{"formula": "tetragonal RuNiLaB2", "sg": "I-4m2", "xc": "r2SCAN", "incompressibility [GPa]": 133}
{"formula": "vacancy-ordered double perovskite Rb2SnBr6", "sg": "Fm-3m", "xc": "r²SCAN+rVV10", "incompressibility [GPa]": 17, "measured": "bulk modulus = 13.3 GPa (Brillouin scattering / ultrasonics)"}